DFT results

Formula & Symmetry & System & Method & Remark & Result & expt. \\
\hline
Al$_4$SeS$_3$ & P-3m1 & P-3m1 atomic arrangement with 17% mixed pairs & PET-OMat-S+D3(BJ) (machine-learned potential) & - & volume 22 Å³ per atom & - \\
PbGeO$_3$ & R32 & - & MACE-MPA-0+D3(BJ) (machine-learned potential) & - & lowest optical phonon at the zone centre (negative if imaginary) -31.65 cm⁻¹ & - \\
HfTiNbN3 & I4mm & +0.5% uniaxial strain along [110] & SevenNet-l3i5 (machine-learned potential) & - & volume 11 Å³ per atom & - \\
Ga$_4$InAs$_5$ & R3m & - & HSE06 hybrid DFT & - & theoretical smallest direct gap 0.863 eV & Ga0.8In0.2As (alloy, F-43m): band gap = 1.13 eV (film, 300 K, direct; epitaxial single crystal on (100) GaAs, n = 1e17-1e18 cm-3, electroreflectance) \\
MnCdCl$_4$ & - & two-dimensional structure & PW91 & - & net magnetic moment 0.8 μB per atom & - \\
Cr$_2$HfBaO$_7$ & Imma & - & PET-OMat-S (machine-learned potential) & without LO-TO splitting & highest zone-center phonon frequency 782 cm⁻¹ & - \\
MoHfP$_2$ & Imm2 & -2.4% strain along [001], no Poisson relaxation & DFT (PBE) & - & density of states within about 0.2 eV of the Fermi level 0.182 states/eV per atom; mean Fermi velocity 3.074 10⁵ m/s; energy relative to the unstrained cell 7.974 meV/atom; uniaxial stress, positive in tension -6.549 GPa & - \\
thortveitite-type Mg$_2$As$_2$O$_7$ & C2/m & ε$_{biax}$ = +2% in the (001) plane & SevenNet-0 (machine-learned potential) & - & volume 13 Å³ per atom & unstrained Mg2As2O7 (C2/m): volume = 11.77 Å³/atom (diffraction) \\
ZrTiSi4 & F222 & +2.4% uniaxial strain along [100], other dimensions held & DFT (PBEsol) & - & density of states within about 0.2 eV of the Fermi level 0.359 states/eV per atom & - \\
HgTe & P3$_2$21 & - & PBE+D3 & - & lowest optical phonon at the zone centre (negative if imaginary) 25.46 cm⁻¹ & - \\
M'-TaYO$_4$ & - & ε$_{biax}$ = -1% in the (100) plane & DFT (PBEsol) & - & volume 12 Å³ per atom & unstrained TaYO4 (P2/c): volume = 12.25 Å³/atom (diffraction) \\
In8P7As & Fmm2 & +2% biaxial strain in the (001) plane & HSE06@PBE & - & theoretical band gap 1.0 eV & - \\
CaMg2Mn2O7 & Cmc21 & - & PBE+U & - & volume 10 Å³ per atom & - \\
WC-type NbN & P-6m2 & at 12 GPa & MACE-MPA-0 (machine-learned potential) & - & volume 11 Å³ per atom & NbN (P-6m2) at ambient pressure: volume = 10.44 Å³/atom (diffraction) \\
CdHgZnTe3 & P3m1 & - & PBEsol+D3 & doubtful: the gap is so narrow that the bands may be crossed or inverted & theoretical smallest direct gap 0.065 eV & - \\
NaK$_2$Cl$_3$ & P-3m1 & P-3m1 atomic arrangement with 33% mixed pairs & DFT (PBE) & - & volume 29 Å³ per atom & - \\
SiO2 & Fd-3m & - & HSE06 hybrid DFT & - & theoretical smallest direct gap 7.120 eV & SiO2 (P42/mnm): optical gap = 8.75 eV (single crystal, 290 K, optical absorption threshold) \\
BAs & P63/mmc & +3% biaxial strain in the (0001) plane, other dimensions held & DFT-LDA & - & energy relative to the unstrained cell 42.58 meV/atom; mean in-plane stress, positive in tension 12.23 GPa & - \\
Sn$_2$S$_3$Se & P3m1 & - & optB88-vdW & - & mean electron effective mass 0.35 electron masses & - \\
ZnHgSe$_2$ & P3m1 & P3m1 atomic arrangement with 25% mixed pairs & DFT (PBE) & - & lattice constant a 4.231 Å; lattice constant c 13.99 Å; density 6.491 g/cm³; mean distance to the nearest neighbour 2.564 Å & - \\
SnCaCl$_4$ & P4/nmm & under 4 GPa & HSE06@PBE & - & theoretical smallest direct gap 4.016 eV & - \\
Ga$_2$B$_2$N$_3$As & Pmm2 & - & PBE0 & - & theoretical smallest direct gap 2.497 eV & - \\
FePt2Ni & P4/mmm & - & DFT-LDA & not the ground state & formation energy -0.1 eV per atom & - \\
GeSi3O8 & C2 & +2.4% biaxial strain in the (001) plane & GW (G0W0@PBE) & - & theoretical band gap 8.1 eV & - \\
Sb$_2$SeTe$_2$ & - & two-dimensional structure, uniaxial ε = +2% along the shortest lattice translation & PET-OMat-S (machine-learned potential) & - & energy relative to the unstrained cell 1.720 meV/atom; uniaxial stress, positive in tension 0.870 N/m & - \\
Ga3PAs2 & P3m1 & - & PET-MAD-S 1.6 (machine-learned potential) & without LO-TO splitting & highest zone-center phonon frequency 348 cm⁻¹ & - \\
Si3C5 & P-43m & - & B3PW91 & - & theoretical band gap 2.8 eV & - \\
ZnMgO$_2$ & P3m1 & +3% [1-100]/[11-20] shear strain & HSE06@PBE & - & theoretical smallest direct gap 3.414 eV & ZnMgO2 (alloy, P63mc): band gap = 4.5 eV (film) \\
SnCu$_4$SiO$_8$ & P2/m & +3% (001) biaxial strain, out-of-plane dimension fixed & r2SCAN meta-GGA & - & theoretical band gap 0.0 eV & - \\
CoNiAl2 & Pm & +1.6% biaxial strain in the (001) plane & DFT (PBEsol) & - & volume 12 Å³ per atom & - \\
Al2AsSb & P3m1 & +2% uniaxial strain along [0001] & DFT (PBE) & - & volume 27 Å³ per atom & - \\
Mo$_2$W$_3$ & C2/m & ε$_{biax}$ = +0.8% in the (001) plane & r2SCAN meta-GGA & - & longest distance from W to its first shell of neighbours 2.762 Å; strain normal to the (001) plane -0.611 % & - \\